Computed values

[HSE06] As1 Cd1 Sb1 Sn1 (space group R3m), uniaxial strain ∥ [0001]: +4.5%, transverse dimensions constant: theoretical band gap = 0.00 eV
[HSE06] Sr2InTaO6 (space group Fm-3m): theoretical band gap = 5.98 eV [experiment: Sr2InTaO6 (P21/c): band gap 3.84 eV (powder, diffuse reflectance)]
[DD-RSH-CAM] Al1 Bi1 F6 (space group R-3), at the lattice parameters of BiGaF6: theoretical band gap = 10.07 eV
[HSE06] Ag1 Po1 Rb1 (space group P4/nmm): theoretical band gap = 0.81 eV
[HSE06] As1 Cs1 K2 (space group Fm-3m), at the lattice parameters of CsK2Sb: theoretical band gap = 0.96 eV
[B3PW91] InAlPSb (space group Pmm2), at 0.5 GPa: theoretical band gap = 1.27 eV
[HSE06] Au1 Pd1 Zr4 (space group Cmmm): theoretical band gap = 0.00 eV
[HSE06] BaGaAl (space group P4/nmm): theoretical band gap = 0.00 eV
[HSE06] Al2 Ba1 Cu1 (space group R-3m): theoretical band gap = 0.00 eV
[HISS] Co3 Ga4 Mn1 (space group P4/mmm), +2% strain applied along the [001] axis: theoretical band gap = 0.00 eV
[HLE16] Ba1 Te1 (space group P6_3/mmc): theoretical band gap = 2.61 eV
[HSE06] Ta5W2 (space group R-3m): theoretical band gap = 0.00 eV
[r2SCAN] In3 O6 Sc1 (space group P-6m2): theoretical band gap = 1.89 eV
[PBEsol] CsCl-type FeV, under biaxial strain of -1% in the (001) plane: theoretical band gap = 0.00 eV
[GAM] Pt1 S2 Se4 Sn2 (space group P3m1) (remark: doubtful: so small a gap may close between the k-points): theoretical band gap = 0.02 eV
[rSCAN] LaYCN2O2 (space group P3m1), at 20 GPa: theoretical band gap = 4.32 eV
[DD-r²SCANH] Cr1 Mg2 O8 S1 (space group Amm2): theoretical band gap = 5.23 eV
[evGW0@PBEsol] Hf1 S6 Sn1 Zr1 (space group Cm), under biaxial strain of +2% in the (001) plane: theoretical band gap = 1.48 eV
[HSE06] α-TeO2, uniaxial strain ∥ [100]: +2.4%, transverse dimensions constant: theoretical band gap = 4.11 eV [experiment: unstrained TeO2 (α, P41212): optical gap 3.75 eV]
[HSE06] Ba1 Na4 P2 (space group R-3m): theoretical band gap = 1.56 eV
[HSE06] ordered Hg0.25Mg0.75S0.25Te0.75 (space group Amm2): theoretical band gap = 1.37 eV
[HSE06] Ba1 Mg2 P2 (space group I4/mmm): theoretical band gap = 1.32 eV
[DD-r²SCANH] Br6 Pb1 Rb1 Tl1 (space group P312): theoretical band gap = 3.32 eV
[PBEsol] Al1 Cu1 W1 (space group Fmmm): theoretical band gap = 0.00 eV
[HSE06] PtCd2 (space group Fm-3m): theoretical band gap = 0.00 eV
[optPBE-vdW] Cu1 Ge1 Ti2 (space group P4/mmm), under biaxial strain of +1% in the (001) plane: theoretical band gap = 0.00 eV
[DD-r²SCANH] ordered CaAl1.5In0.5O4 (space group Pm): theoretical band gap = 6.76 eV
[HSE06] Mg1 Pb1 Sb4 Si2 (space group I-4): theoretical band gap = 0.00 eV
[SCAN] ordered HfS1.25Te0.75 (space group Pm), +0.8% strain applied along the [100] axis: theoretical band gap = 0.00 eV
[HSE06] B2 Ba1 O6 Pb1 (space group R-3): theoretical band gap = 3.56 eV
[HSE06] ScSbO4 (space group P21/c): theoretical band gap = 4.09 eV
[GW (G0W0@PBEsol)] ordered In0.5Ga0.5N (space group P3m1), uniaxial strain ∥ [0001]: -3%, transverse dimensions constant: theoretical band gap = 1.34 eV [experiment: In0.5Ga0.5N (alloy, wurtzite, P63mc): band gap 1.75 eV (film, 295 K, optical absorption)]